Computed values

compound; space group; case; theory; result; experiment
monoclinic NaFe11O16; Cm; -; r²SCAN+U; "largest atomic moment 3.95 μB; magnetisation 0.19 T; lead of parallel spins over the best other order -134 meV per magnetic atom"; -
monoclinic Ba2LuNbO6; P2_1/c; -; r²SCAN; volume 14.9 Å³/atom; -
orthorhombic NaLuRh4B4; F222; -; r²SCAN; "density 7.80 g/cm³; energy above competing phases 14 meV/atom; cohesive energy 5.75 eV/atom; states at Fermi level 0.15 per eV per atom"; -
tetragonal SrOs2Si2; I4/mmm; -; r²SCAN; formation energy -0.53 eV/atom; -
orthorhombic LiNiFeCl6; Pnn2; transition: Néel; r²SCAN+U fit to orders, Monte Carlo; Néel temperature by the fit to orders 122 K; -
monoclinic Sr2SiO3(CO3); P2_1; -; HSE06; computed band gap 6.51 eV; -
tetragonal U2Pt2Sn; P4/mbm; -; r²SCAN; net magnetic moment 0.00 μB/atom; -
tetragonal Y2Bi; I4/mmm; -; r²SCAN; computed band gap 0.00 eV; -
orthorhombic Na2MgSe2; Pbcn; -; r²SCAN; formation energy -1.35 eV/atom; -
monoclinic FeV2Se4; Pm; -; r²SCAN; "largest atomic moment 3.47 μB; magnetisation 0.01 T; size of the spin polarisation at Fermi level 50 %"; -
Cs2UO4; I4/mmm; -; PBE; volume 21.5 Å³/atom; -
orthorhombic Hg3S2Cl2; C222; -; r²SCAN; formation energy -0.52 eV/atom; -
monoclinic SbNS2F6; C2/m; -; r²SCAN+rVV10; net magnetic moment 0.00 μB/atom; -
trigonal Cs2LuScO4; P-3m1; -; r²SCAN; formation energy -2.82 eV/atom; -
triclinic KHSO4; P1; -; r²SCAN; formation energy -1.65 eV/atom; KHSO4 (Pbca): formation enthalpy -1160.6 kJ/mol, or -1.7184 eV/atom (298.15 K)
orthorhombic Li2Ni3TiO6; Fmmm; -; r²SCAN+U; "largest atomic moment 1.65 μB; magnetisation 0.00 T; lead of parallel spins over the best other order -116 meV per magnetic atom"; -
Cs2AgAlF6; Fm-3m; -; r²SCAN; volume 16.4 Å³/atom; -
pyrophanite (MnTiO3); -; -; r²SCAN+rVV10; volume 10.7 Å³/atom; volume 10.89 Å³/atom (diffraction)
K3Au3Sb2; R-3m; -; HSE06 under pressure (with r²SCAN's cells and pressures); HSE06 gap's slope with the logarithm of the volume 2.06 eV; -
orthorhombic NbFeAs; Pnma; -; PBE; formation energy -0.49 eV/atom; -
orthorhombic RbOH·2H2O; Pmm2; -; r²SCAN+rVV10; computed band gap 4.72 eV; -
antiferroelectric NaCN; Pmmn; -; r²SCAN; net magnetic moment 0.00 μB/atom; -
γ-Fe2SiO4; Fd-3m; -; PBE; "largest atomic moment 3.42 μB; magnetisation 1.33 T; size of the spin polarisation at Fermi level 100 %; lead of parallel spins over the best other order 73 meV per magnetic atom"; Fe2SiO4 (olivine, Pnma): ordered moment 3.9 μB (for Fe, Fe II site, neutron diffraction)
Cs2MgSn; Cmcm; -; r²SCAN; volume 45.1 Å³/atom; -